{"formula": "rock-salt LiCl", "sg": "Fm-3m", "experiment": "band gap = 9.5 eV (rock-salt, approximate)", "xc": "HSE06@PBE", "theoretical band-gap energy [eV]": 7.87}
{"formula": "B3P2Sb", "sg": "I-4m2", "xc": "HSE06@PBE", "theoretical band-gap energy [eV]": 1.14}
{"formula": "T2-Al2MgC2", "case": "ε_[11-20] = +2%, uniaxial", "xc": "GW (G₀W₀@PBE)", "theoretical band-gap energy [eV]": 2.29}
{"formula": "fluorite calcium fluoride", "experiment": "band gap = 12.1 eV (bulk)", "xc": "PBE+D3", "theoretical band-gap energy [eV]": 7.13}
{"formula": "ordered Hg0.5Zn0.5S", "sg": "P3m1", "xc": "PW91", "theoretical band-gap energy [eV]": 0.45}
{"formula": "β-gallium nitride", "experiment": "band gap = 3.28 eV (zincblende, 0 K)", "xc": "HSEsol", "theoretical band-gap energy [eV]": 3.00}
{"formula": "ScYAlN3", "sg": "P3m1", "xc": "GW (G₀W₀@PBE)", "theoretical band-gap energy [eV]": 1.03}
{"formula": "rock-salt NaF", "sg": "Fm-3m", "experiment": "band gap = 11.5 eV", "xc": "GGA-PBE", "theoretical band-gap energy [eV]": 6.09}
{"formula": "CaGaO", "sg": "P4/nmm", "xc": "DFT-LDA", "theoretical band-gap energy [eV]": 0.00}
{"formula": "CuBa2O2Br", "sg": "R-3m", "case": "in the unit cell of Ba2CuO2Cl", "xc": "HSE", "theoretical band-gap energy [eV]": 3.79}
{"formula": "cubic potassium antimonide", "sg": "Fm-3m", "experiment": "band gap = 1.4 eV (cubic, p-type)", "xc": "DFT-LDA", "theoretical band-gap energy [eV]": 0.99}
{"formula": "sodium yttrium sulfide (NaYS2)", "sg": "R-3m", "experiment": "NaYS2 (R-3m): band gap = 4.01 eV (doped, band edge in photoluminescence excitation)", "xc": "GW (G₀W₀@PBE)", "theoretical band-gap energy [eV]": 3.66}
{"formula": "Ga3P2N", "sg": "P3m1", "xc": "HSE", "theoretical band-gap energy [eV]": 0.00}
{"formula": "B1 barium sulfide", "case": "-1.6% (110) biaxial strain", "experiment": "unstrained BaS (Fm-3m): band gap = 4.0 eV", "xc": "GW (G₀W₀@PBE)", "theoretical band-gap energy [eV]": 3.31}
{"formula": "rutile germanium dioxide", "case": "+1.5% biaxial strain in (001), no Poisson relaxation", "experiment": "unstrained GeO2 (rutile, P42/mnm): band gap = 4.6 eV", "xc": "HSE06@PBE", "theoretical band-gap energy [eV]": 3.09}
{"formula": "MgGeO2", "sg": "R-3m", "xc": "PBE0@PBE", "theoretical band-gap energy [eV]": 2.50}